First-principles data

We ran r2SCAN+rVV10 on RaSr₂Br₆ (space group P3̄m1) and found that its volume is 35.5 Å³/atom.

When FeCoPt2 (space group P4/mmm) is calculated with DFT (r2SCAN), the formation energy is -0.24 eV/atom.

Experimentally, ThCr2Si2 (I4/mmm) has an ordered moment of 1.2 μB (for Cr, give or take 0.15, at 1.5 K, by neutron diffraction, on a powder). When ThCr₂Si₂ (space group I4/mmm) is calculated with DFT-PBE, the largest atomic moment is 2.29 μB, the magnetisation is 0.00 T, the size of the spin polarisation at Fermi level is 0.0 % and the lead of parallel spins over the best other order is -158 meV per magnetic atom.

As measured, NaMgAs (P4/nmm) has a volume of 23.26 Å³/atom (diffraction). We ran DFT-PBE on NaMgAs (space group P4/nmm) and found that its volume is 23.4 Å³/atom.

When WBr₂Cl₄ (space group C2/m) is calculated with HSEsol, the volume is 29.5 Å³/atom.

Measurements on RbCu2VS4 (Ama2) find a band gap of 1.45 eV (optical measurement). We ran hybrid DFT (HSE06) on RbCu2VS4 (space group Ama2) and found that its calculated least direct gap is 2.22 eV.

We ran DFT-PBE on LuCu3S3 (space group R-3) and found that its formation energy is -0.82 eV/atom.

In the lab, TiCl3 (α, BiI3 type, R-3) shows a formation enthalpy of -691 kJ/mol. When beta-TiCl3 (space group P63/mcm) is calculated with r2SCAN+U, the formation energy is -1.86 eV/atom.

When Hg₂CdTe₃ (space group R3m) is calculated with r2SCAN+rVV10, the net magnetic moment is 0.00 μB/atom.

When K₄LiMnFe₄O₁₀ (space group I4̄2d) is calculated with r2SCAN+U, the volume is 14.5 Å³/atom.

When Li2Fe(SO4)2 (P21/c) is measured, the ordered moment is 3.23 μB (for Fe, 1.85 K, neutron powder diffraction). When monoclinic Li₂Fe(SO₄)₂ is calculated with DFT (r2SCAN) (remark: the magnetic order is undecided), the largest atomic moment is 3.46 μB, the magnetisation is 0.00 T and the lead of parallel spins over the best other order is -5 meV per magnetic atom.

When CsMoCl3 (space group C2/c) is calculated with r2SCAN+U+rVV10, the formation energy is -1.57 eV/atom.

When Cs2CrO4 (orthorhombic, Pnma) is measured, the formation enthalpy is -1429 kJ/mol, or -2.116 eV/atom. We ran DFT (r2SCAN) on Cs₂CrO₄ (space group Cmcm) and found that its formation energy is -2.13 eV/atom.

We ran DFT (r2SCAN) on NaCrF₃ (space group Cc) and found that its volume is 13.1 Å³/atom.

We ran r2SCAN+U on GaAl₂CrO₆ (space group R3) and found that its density is 4.96 g/cm³.

We ran DFT (r2SCAN) on Li₂Ti₃Al₅ (space group P4/mmm) and found that its density is 3.13 g/cm³, its energy above competing phases is 46 meV/atom, its cohesive energy is 3.84 eV/atom and its states at Fermi level is 0.46 per eV per atom.

When KCuGaF₆ (space group P4/nmm) is calculated with DFT (r2SCAN), the largest atomic moment is 0.72 μB, the magnetisation is 0.00 T and the lead of parallel spins over the best other order is -113 meV per magnetic atom.

When KMn2O4 (space group P-1) is calculated with r2SCAN+U, the volume is 13.5 Å³/atom.

We ran hybrid DFT (HSE06) on Ba₂LaO₂(AsO₄) (space group Amm2) and found that its volume is 17.4 Å³/atom.

We ran DFT (r2SCAN) on Li₂SrSiO₄ (space group P3₁21) and found that its density is 3.56 g/cm³, its energy above competing phases is -20 meV/atom and its cohesive energy is 5.52 eV/atom.

We ran hybrid DFT (HSE06) on Pb₂S₃ (space group Pnma) and found that its calculated band gap is 0.62 eV.

When Cs2Be2O3 (space group P6/mmm) is calculated with DFT (r2SCAN), the net magnetic moment is 0.00 μB/atom.

We ran DFT (r2SCAN) on Cs₄CuO₄ (space group P4₂/nmc) and found that its calculated band gap is 0.90 eV.

We ran r2SCAN+rVV10 on Na2PdC2 (space group P-3m1) and found that its density is 3.33 g/cm³, its energy above competing phases is 42 meV/atom and its cohesive energy is 4.42 eV/atom.

Experimentally, Bi2Te3 (R-3m) has a cohesive energy of 2.34 eV per atom (heats of formation). Experimentally, Bi2Te3 (tellurobismuthite, Bi2Te2S type, R-3m) has a density of 7.862 g/cm³ (298 K, X-ray diffraction). We ran r2SCAN+rVV10 on Bi2Te3 (space group P-3m1) and found that its density is 7.46 g/cm³, its energy above competing phases is -59 meV/atom and its cohesive energy is 2.79 eV/atom.

We ran a study of an altermagnet's splitting in HSE06 (with r2SCAN's k-mesh correction) on BaMn₂SbP (space group I4mm) (remark: from a coarse k-mesh) and found that its mean altermagnetic splitting in HSE06 is 0.129 eV.

We ran r2SCAN+U+rVV10 on FeTiO₃Br (space group Pmm2) and found that its formation energy is -2.16 eV/atom.

When MnAsF₈ (space group P1̄) is calculated with a learned potential, on a structure that the potential relaxed and DFT didn't, the volume by a learned potential, on a structure that it relaxed and DFT didn't is 12.19 Å³ per atom, the formation energy by a learned potential, on a structure that it relaxed and DFT didn't is -2.347 eV per atom and the energy above rivals by a learned potential, on a structure that it relaxed and DFT didn't is 59 meV per atom.

When YPt₂Si₂ (space group P4/nmm) is calculated with DFT-PBEsol, the density is 10.53 g/cm³ and the states at Fermi level is 0.48 per eV per atom.

When GdPd₄Ag (space group F4̄3m) is calculated with DFT (r2SCAN), the density is 10.85 g/cm³, the energy above competing phases is 52 meV/atom, the cohesive energy is 4.42 eV/atom and the states at Fermi level is 0.76 per eV per atom.

As measured, Cu2CdGeSe4 (I-42m) has a band gap of 1.29 eV (α, stannite type). We ran hybrid DFT (HSE06) on stannite Cu₂CdGeSe₄ and found that its calculated least direct gap is 0.88 eV.

We ran DFT (r2SCAN) on ThUC₂ (space group I4₁/amd) and found that its density is 11.78 g/cm³, its energy above competing phases is 43 meV/atom, its cohesive energy is 6.98 eV/atom and its states at Fermi level is 0.62 per eV per atom.